Calculated properties

When Ba2Cu3P3 [Immm] is calculated with DFT (r2SCAN), the density of states within about 0.4 eV of the Fermi energy is 0.272 states/eV per atom.
We ran MS0 on MoInOF2 [P4/mmm] (remark: doubtful: it includes the strain energy of another functional's geometry) and found that its formation enthalpy is -1.48 eV per atom.
When orthorhombic La2LuSn2 [Immm] is calculated with DFT (PBEsol), the density of states within about 0.2 eV of the Fermi energy is 0.929 states/eV per atom, the Voigt–Reuss–Hill shear modulus is 33.21 GPa, the VRH-averaged elastic modulus E is 83.65 GPa, the Voigt-Reuss-Hill Poisson ratio ν_VRH is 0.260, the longitudinal wave velocity of the polycrystalline aggregate is 3.678 km/s and the shear sound speed (polycrystalline) is 2.096 km/s.
When K4OBr2 [I4/mmm] (+3% uniaxial strain along [110], other dimensions held) is calculated with DFT (PBEsol) (remark: doubtful), the hole effective mass (harmonic mean over directions) is 1.499 mₑ.
When hexagonal Y3Pt2Au3 [P-62m] is calculated with DFT (LDA), the calculated VBM–CBM gap is 0.00 eV.
We ran r²SCAN+D3(BJ) on rhombohedral COSe [R3m] (at 2 GPa) and found that its calculated min. direct gap is 4.093 eV.
We ran DFT (PBEsol) on AgHg2GaTe4 [I-42m] (-1.5% biaxial strain in the (001) plane) and found that its E_strained − E_unstrained is 2.054 meV/atom and its average in-plane normal stress (+ tensile, − compressive) is -0.682 GPa.
When triclinic MgAuF5 [P-1] is calculated with v2-sregTM (remark: doubtful), the hole effective mass (harmonic mean over directions) is 3.038 mₑ.
When Ir8Li3HgGe4 [I4/mmm] is calculated with DFT (PBEsol), the formation enthalpy is -0.11 eV per atom.
When hexagonal BaPtO3 [P6322] is calculated with DFT (LDA) (remark: doubtful: it includes the strain energy of another functional's geometry), the formation enthalpy is -1.87 eV per atom.
When MnFe3PtCo [Pmm2] is calculated with PBEsol+DMFT, the maximum long-time d-shell magnetic moment in the paramagnetic phase is 1.733 Bohr magnetons, the largest unscreened (instantaneous) d-shell local moment is 2.503 Bohr magnetons and the quasiparticle mass enhancement is 2.913.
When cubic CuNb [Pm-3m] is calculated with DFT (LDA), the density of states within about 0.2 eV of the Fermi energy is 0.653 states/eV per atom and the ⟨v_F⟩ is 4.414 10⁵ m/s.
When ZnAs2Te [R3m] is calculated with rev-vdW-DF2, the minimum optical phonon frequency ω_min at the Γ point (imaginary modes negative) is 48.50 1/cm.
When Mn3B4 (Immm) is measured, a = 2.96, b = 3.032, c = 12.86 Å (diffraction, on the paper's own axes). When Mn3B4 (Immm) at ambient pressure is measured, the density is 6.12 g/cm³. We ran DFT (r2SCAN) on Mn3B4 [Immm] (at 8 GPa) and found that its a-axis lattice constant is 2.920 angstrom, its length of lattice vector b is 2.964 angstrom, its c lattice constant is 12.76 angstrom, its ρ is 6.258 g/cm3, its average nearest-neighbor distance is 1.917 angstrom and its shortest bond length from Mn to its first coordination sphere is 2.140 angstrom.
When rhombohedral MgIn2SiSe6 [R-3] is calculated with SevenNet-l3i5 (machine-learned potential) (remark: without LO-TO splitting), the ω_max(Γ) is 246 1/cm.
We ran DFT (r2SCAN) on rhombohedral Pb3CdTe4 [R-3m] (-2.4% biaxial strain in the (0001) plane) and found that its conduction-band effective mass is 0.18 mₑ.
When tetragonal Cu6NbVTe8 [P-4m2] is calculated with hybrid DFT (HSE06), the calculated VBM–CBM gap is 1.43 eV.
We ran SCAN0 on trigonal Ba2PbMnO6 [P-3m1] (spins up-up-down) and found that its maximum spin magnetic moment on a single atom is 2.960 Bohr magnetons.
We ran DFT (LDA) on trigonal Ag2CrO2 [P-3m1] (spins up-up-down) and found that its magnetic moment is 0.16 μB per atom.
We ran HSE06+D3 on triclinic C4H8N2O2Se [P-1] (+1% biaxial strain in the (010) plane) and found that its calculated VBM–CBM gap is 3.39 eV.
We ran HISS on monoclinic Fe2As2O7 [P21/c] (on the lattice of Fe2P2O7) and found that its magnetic moment is 0.73 μB per atom.
We ran r²SCAN+D3(BJ)-ATM on orthorhombic Si2C3 [Imma] (+0.8% biaxial strain in the (010) plane) and found that its mean atomic volume is 11.2 Å³/atom.
We ran MACE-MPA-0 (machine-learned potential) on orthorhombic Fe7Ni [Pmmm] (-0.75% biaxial strain in the (001) plane) and found that its mean atomic volume is 11.7 Å³/atom.
We ran r²SCAN+D3(BJ) on orthorhombic ordered CuSn0.5Ge0.5O3 [Pmm2] (-0.5% biaxial strain in the (001) plane) and found that its mean atomic volume is 11.8 Å³/atom.